CaCO3·H2O (P31): theory against experiment

Volume
- calculated, r2SCAN+rVV10: 9.78 Å³/atom
- expt.: 10.14 Å³/atom (diffraction)